monoclinic HgCa2O2Br2 [C2/m] by r2SCAN meta-GGA -> non-SOC r2SCAN band gap 3.49 eV
monoclinic BiLaO3 [P2_1/m] by r2SCAN meta-GGA -> non-SOC r2SCAN band gap 3.27 eV
trigonal CoMgKH6 [P312] by r2SCAN meta-GGA -> non-SOC r2SCAN band gap 2.62 eV
cubic Ga3Y2La3O12 [Ia-3d] by r2SCAN meta-GGA -> non-SOC r2SCAN band gap 3.74 eV
trigonal InScPbBr6 [P312] by r2SCAN meta-GGA -> non-SOC r2SCAN band gap 2.52 eV
monoclinic C8H7NO3 [Pc] by r2SCAN meta-GGA -> non-SOC r2SCAN band gap 3.33 eV
triclinic C17H20N2O [P1] by r2SCAN meta-GGA -> non-SOC r2SCAN band gap 3.65 eV
Y2Ag2TeSe3 [Cm] by r2SCAN meta-GGA -> non-SOC r2SCAN band gap 1.10 eV
Ba3GeO5 [R3m] by r2SCAN meta-GGA -> non-SOC r2SCAN band gap 3.30 eV
Rb2MgCdBi2 [P-4m2] by r2SCAN meta-GGA -> non-SOC r2SCAN band gap 0.28 eV
monoclinic ordered SnSe0.5S1.5 [Pm] by r2SCAN meta-GGA -> non-SOC r2SCAN band gap 1.35 eV
tetragonal HgLiRbSe2 [I-4m2] by r2SCAN meta-GGA -> non-SOC r2SCAN band gap 1.15 eV
monoclinic As2S5 [C2/c] by r2SCAN meta-GGA -> non-SOC r2SCAN band gap 1.58 eV; vs lab value: As2S5 (amorphous): optical gap 2.2 eV (optical absorption edge)
monoclinic AgGeTe3 [Cc] by r2SCAN meta-GGA -> non-SOC r2SCAN band gap 0.79 eV
triclinic C2H12N2O16S3U2 [P1] by r2SCAN meta-GGA -> non-SOC r2SCAN band gap 2.50 eV
antiperovskite K3OBr by r2SCAN meta-GGA -> non-SOC r2SCAN band gap 1.40 eV
monoclinic ordered Hf0.5Ti0.5S2 [C2/m] by r2SCAN meta-GGA -> non-SOC r2SCAN band gap 0.57 eV
triclinic C15H14BrN3O2S [P-1] by r2SCAN meta-GGA -> non-SOC r2SCAN band gap 2.37 eV
NaHg2GaF8 [P2/m] by r2SCAN meta-GGA -> non-SOC r2SCAN band gap 2.51 eV
C6H6N4O2 [P-1] by r2SCAN meta-GGA -> non-SOC r2SCAN band gap 2.67 eV
orthorhombic BeMgK2P2 [Ibam] by r2SCAN meta-GGA -> non-SOC r2SCAN band gap 2.04 eV
BaLuGe4N7 [P63mc] by r2SCAN meta-GGA -> non-SOC r2SCAN band gap 2.11 eV
monoclinic C10H13BrO2 [P2_1] by r2SCAN meta-GGA -> non-SOC r2SCAN band gap 3.18 eV
NH4NaLi2(SO4)2 [C2] by r2SCAN meta-GGA -> non-SOC r2SCAN band gap 5.96 eV
monoclinic ordered Ba1.5Ca0.5PaN3 [C2/m] by r2SCAN meta-GGA -> non-SOC r2SCAN band gap 0.29 eV
cubic Nb3CuBa4O12 [Im-3m] by r2SCAN meta-GGA -> non-SOC r2SCAN band gap 0.20 eV
BaBi2Nb2O9 [Cmc21] by r2SCAN meta-GGA -> non-SOC r2SCAN band gap 2.71 eV; vs lab value: BaBi2Nb2O9 (I4/mmm): band gap 3.3 eV (powder, UV-visible absorption edge)
orthorhombic Nb3Bi5O15 [Pnc2] by r2SCAN meta-GGA -> non-SOC r2SCAN band gap 1.71 eV
monazite-type SrSeO4 by r2SCAN meta-GGA -> non-SOC r2SCAN band gap 4.67 eV
rhombohedral Tl2NaAsCl6 [R-3] by r2SCAN meta-GGA -> non-SOC r2SCAN band gap 3.50 eV
RaAl2Si2O8 [P-3] by r2SCAN meta-GGA -> non-SOC r2SCAN band gap 5.32 eV
orthorhombic ThBeN2 [Cmcm] by r2SCAN meta-GGA -> non-SOC r2SCAN band gap 0.18 eV